{"compound": "Bi2InSbTe6", "system": "neutral Te vacancy (site 6 of 6) in a sheet, 20-atom supercell, referenced to the pure elements", "method": "PBEsol+D3(BJ)", "remark": "doubtful: it includes the strain energy of another functional's geometry", "ΔEf [eV]": 1.1}
{"compound": "3R-MoS2", "space_group": "R3m", "system": "sheet, 1 layer", "method": "r2SCAN+rVV10", "ionization energy [eV]": 6.1, "measured": "MoS2 (2H monolayer, P63/mmc): ionisation energy 6.02 eV (monolayer, UPS)"}
{"compound": "HfSeTe", "space_group": "P3m1", "system": "neutral Te vacancy, 27-atom supercell, referenced to the pure elements", "method": "SevenNet-l3i5 (machine-learned potential)", "remark": "doubtful: it includes the strain energy of another functional's geometry", "ΔEf [eV]": 1.8}
{"compound": "GaAlSe3", "space_group": "Cm", "system": "(010) slab, film thickness 3.8 Å", "method": "HSE06@PBE", "ionization energy [eV]": 5.8}
{"compound": "In2GaP3", "space_group": "I-4m2", "system": "(100) slab, film thickness 4.0 Å", "method": "GGA-PBE", "calculated smallest direct gap [eV]": 1.625}
{"compound": "Ga2S2Se", "space_group": "Cc", "method": "PBE+D2", "remark": "doubtful: it includes the strain energy of another functional's geometry", "E_f [eV atom⁻¹]": -0.7}
{"compound": "Ga3As2Sb", "space_group": "I-4m2", "method": "GGA-PBE", "calculated energy gap [eV]": 0.0}
{"compound": "ordered Ta0.5Nb0.5P", "space_group": "Pc", "system": "(010) slab, film thickness 14.1 Å", "method": "HSE06 hybrid DFT", "remark": "doubtful: the step to a band edge, which was taken from another method's bands, may not hold here", "calculated energy gap [eV]": 0.3}
{"compound": "M'-YTaO4", "space_group": "P2/c", "system": "(010) slab, film thickness 10.8 Å", "method": "GGA-PBEsol", "E_surf [J/m^2]": 0.7}
{"compound": "GaPSe4", "space_group": "I-4", "method": "GGA-PBEsol", "remark": "doubtful: it includes the strain energy of another functional's geometry", "E_f [eV atom⁻¹]": -0.2}
{"compound": "hcp Fe", "space_group": "P63/mmc", "system": "(0001) surface, 9.5 Å film", "method": "GGA-PBEsol", "remark": "doubtful", "electronic DOS in a window of about ±0.2 eV centered on the Fermi energy [states/eV per atom]": 1.590}
{"compound": "Ga4Al2As5N", "space_group": "Pm", "system": "neutral As vacancy (site 2 of 5), 24-atom supercell, referenced to the pure elements", "method": "PET-OMat-S (machine-learned potential)", "ΔEf [eV]": 2.6}